1. TlMg2SbTe4 [R-3m]: r2SCAN+rVV10 lowest optical phonon frequency ω_opt(Γ) -51 cm⁻¹, max. Gamma-point phonon frequency (incl. LO/TO splitting) 245 cm⁻¹
2. Th2Mo2C3 [C2/m]: PBEsol V/N 15.6 Å3/atom
3. Ca3Ni6RuB2 [No. 166]: r2SCAN, for the best-conducting or the mean polarisation lowest plasmon energy for the electric field along the most conductive direction or averaged over directions 9.63 eV
4. Sr2RhIr4B4 [No. 69]: r2SCAN magnetic moment per atom 0.00 μB per atom
5. ThRuBi [No. 216]: r2SCAN magnetic moment per atom 0.25 μB per atom
6. BiSF [No. 129]: G0W0 from r2SCAN (with r2SCAN's spin-orbit coupling added) calculated E_g^dir (G0W0+SOC) 2.19 eV, calculated G₀W₀+SOC gap difference E_g(direct) − E_g(fundamental) 0.21 eV
7. NaScZr2N4 [No. 166]: DD-r2SCANH with spin-orbit coupling offset of the lowest direct gap above the band gap computed with DD-r²SCANH 0.79 eV
8. rutile MgF2 [P42/mnm]: r2SCAN+rVV10 highest zone-centre vibrational wavenumber excluding the longitudinal-optical (LO) shift 524 cm⁻¹, position of the strongest Raman peak between 120 and 400 cm⁻¹ 303 cm⁻¹, absolute Raman efficiency of the dominant line in the 120–400 cm⁻¹ window 0.2 10⁻⁹ per cm and steradian, total Raman dS/dΩ (non-LO modes, 120–400 cm⁻¹) 0.2 10⁻⁹ per cm and steradian, area of the dominant Raman band in the 120–400 cm⁻¹ window normalised to the whole-spectrum area 27 % [expt.: highest zone-centre phonon 511.2 cm⁻¹ (rutile, single crystal, 300 K, Raman spectroscopy)]
9. LaCuSi3 [No. 107]: LDA V/N 16.9 Å3/atom
10. skutterudite BaFe4Sb12: r2SCAN density ρ 7.64 g cm⁻³, energy relative to competing phases 49 meV/atom, energy of cohesion 3.13 eV/atom, total DOS at the Fermi energy 0.33 per eV per atom
11. LuScTeO6 [No. 149]: r2SCAN+rVV10 density ρ 6.59 g cm⁻³, energy relative to competing phases 48 meV/atom, energy of cohesion 5.90 eV/atom
12. Au3Tl2Bi [No. 156]: PBE density ρ 12.57 g cm⁻³, energy relative to competing phases 36 meV/atom, energy of cohesion 2.63 eV/atom, total DOS at the Fermi energy 0.37 per eV per atom